{"compound": "Be3C2N4O", "space_group": "P3m1", "method": "r2SCAN", "formation enthalpy [eV per atom]": -0.94}
{"compound": "CdSe4SnTl2", "space_group": "Cmcm", "method": "r2SCAN+rVV10", "formation enthalpy [eV per atom]": -0.56}
{"compound": "B4MnW3", "space_group": "Amm2", "method": "r2SCAN", "formation enthalpy [eV per atom]": -0.39}
{"compound": "FeH3O4Tl", "space_group": "P1", "method": "r2SCAN+U+rVV10", "maximum atomic magnetic moment μ_max [μ_B]": 3.85, "μ0M [T]": 0.00, "E(lowest non-FM order) − E(FM) [meV per magnetic atom]": -99}
{"compound": "B4Co11Nd3", "space_group": "P6/mmm", "method": "r2SCAN", "formation enthalpy [eV per atom]": -0.19}
{"compound": "(C4H4N2)(Br2)", "space_group": "C2/m", "method": "r2SCAN+D4", "ρ [g cm⁻³]": 2.43, "energy relative to competing phases [meV atom⁻¹]": 332}
{"compound": "ClCoO3Sr2", "space_group": "P2/c", "method": "r2SCAN+U", "formation enthalpy [eV per atom]": -2.43}
{"compound": "Co3FeSe8", "space_group": "P2/m", "system": "double counting: fixed, kelvin: 600", "method": "PBEsol+DMFT at 600 K with a fixed double counting, paramagnetic", "paramagnetic DMFT band gap [eV]": 0.0, "correlation-induced mass enhancement calculated with DMFT": 2.2, "coefficient of the T-linear electronic heat capacity per formula unit in DMFT [mJ/(mol K²)]": 53.8, "largest long-lived local moment of the paramagnet along a single axis from dynamical mean-field theory [μ_B]": 0.8, "largest instantaneous local magnetic moment along one axis from DMFT [μ_B]": 1.58}
{"compound": "ScNi2Sn", "space_group": "P63/mmc", "method": "PBE", "volume [Å3/atom]": 16.2, "measured": "ScNi2Sn (Fm-3m): volume = 15.10 Å³/atom (diffraction)"}
{"compound": "Cl2OV2", "space_group": "P-6m2", "method": "r2SCAN+rVV10", "ρ [g cm⁻³]": 3.83, "cohesive energy Ec [eV per atom]": 4.89}
{"compound": "KCo2TcS4", "space_group": "Cm", "method": "r2SCAN+rVV10", "formation enthalpy [eV per atom]": -0.64}
{"compound": "Au2Gd", "space_group": "P6/mmm", "method": "r2SCAN", "ρ [g cm⁻³]": 13.86, "cohesive energy Ec [eV per atom]": 4.42, "electronic DOS g(EF) [per eV per atom]": 0.64}
{"compound": "α-CoV2O6", "space_group": "C2/m", "method": "r2SCAN", "volume [Å3/atom]": 11.2, "measured": "CoV2O6 (C2): volume = 11.12 Å³/atom (diffraction)"}
{"compound": "WMoOBr7", "space_group": "P1", "method": "r2SCAN+rVV10", "net magnetic moment μ [Bohr magnetons per atom]": 0.00}
{"compound": "CoMoNi6", "space_group": "P6_3/mmc", "method": "r2SCAN", "maximum atomic magnetic moment μ_max [μ_B]": 2.23, "μ0M [T]": 0.58, "magnitude of the spin polarization at the Fermi level [%]": 12, "E(lowest non-FM order) − E(FM) [meV per magnetic atom]": 86}
{"compound": "Ac2CoO6V", "space_group": "C2/m", "method": "r2SCAN", "maximum atomic magnetic moment μ_max [μ_B]": 2.51, "μ0M [T]": 0.00, "E(lowest non-FM order) − E(FM) [meV per magnetic atom]": -35}
{"compound": "CdS5Si2", "space_group": "C2", "method": "HSEsol", "net magnetic moment μ [Bohr magnetons per atom]": 0.00}
{"compound": "Fe8Ta4Y", "space_group": "P6/mmm", "system": "double counting: fixed, kelvin: 600", "method": "PBEsol+DMFT at 600 K with a fixed double counting, paramagnetic", "paramagnetic DMFT band gap [eV]": 0.0, "correlation-induced mass enhancement calculated with DMFT": 2.2, "coefficient of the T-linear electronic heat capacity per formula unit in DMFT [mJ/(mol K²)]": 162.6, "largest long-lived local moment of the paramagnet along a single axis from dynamical mean-field theory [μ_B]": 1.3, "largest instantaneous local magnetic moment along one axis from DMFT [μ_B]": 2.18}
{"compound": "AuKRbSb", "space_group": "Pmmn", "method": "r2SCAN", "ε∞ (r2SCAN)": 6.71}
{"compound": "AsBaCu", "space_group": "P-6m2", "method": "r2SCAN", "volume [Å3/atom]": 25.1}
{"compound": "FeV2O4", "space_group": "I41/amd", "method": "r2SCAN+U", "volume [Å3/atom]": 10.8, "measured": "FeV2O4 (Fd-3m): volume = 10.79 Å³/atom (diffraction)"}
{"compound": "Cs2VF6", "space_group": "Cmcm", "method": "r2SCAN+U", "ρ [g cm⁻³]": 4.35, "energy relative to competing phases [meV atom⁻¹]": -56}
{"compound": "NaO6RuSr2", "space_group": "P2_1/c", "method": "PBE", "ρ [g cm⁻³]": 4.77, "energy relative to competing phases [meV atom⁻¹]": -15, "cohesive energy Ec [eV per atom]": 4.81, "electronic DOS g(EF) [per eV per atom]": 0.58}
{"compound": "C2LiN3", "space_group": "Cmc2_1", "method": "r2SCAN", "net magnetic moment μ [Bohr magnetons per atom]": 0.00}
{"compound": "CuP2RuY", "space_group": "P4/nmm", "system": "without spin polarization", "method": "r2SCAN", "modulus of rigidity [GPa]": 74, "modulus of elasticity [GPa]": 187}
{"compound": "TaPt3", "space_group": "Pmmn", "method": "PBE", "ρ [g cm⁻³]": 19.98, "energy relative to competing phases [meV atom⁻¹]": -94, "cohesive energy Ec [eV per atom]": 6.91, "electronic DOS g(EF) [per eV per atom]": 0.57}
{"compound": "Fe3Co4Ir", "space_group": "Im-3m", "method": "r2SCAN", "maximum atomic magnetic moment μ_max [μ_B]": 3.11, "μ0M [T]": 2.15, "magnitude of the spin polarization at the Fermi level [%]": 54, "E(lowest non-FM order) − E(FM) [meV per magnetic atom]": 183}
{"compound": "CsAuBr2", "space_group": "I4/mcm", "method": "r2SCAN+rVV10", "ρ [g cm⁻³]": 5.54, "energy relative to competing phases [meV atom⁻¹]": 67, "cohesive energy Ec [eV per atom]": 2.98}
{"compound": "CsNaO", "space_group": "P4/nmm", "method": "HSE06", "calculated energy band gap [eV]": 3.07}
{"compound": "Lu2O6Te", "space_group": "P312", "method": "HSE06", "formation enthalpy [eV per atom]": -2.48}
{"compound": "Fe2NaO3", "space_group": "Cm", "method": "r2SCAN+U", "maximum atomic magnetic moment μ_max [μ_B]": 3.73, "μ0M [T]": 0.00, "magnitude of the spin polarization at the Fermi level [%]": 0.0}
{"compound": "IrRe2Ta3", "space_group": "P-3m1", "method": "PBE", "net magnetic moment μ [Bohr magnetons per atom]": 0.00}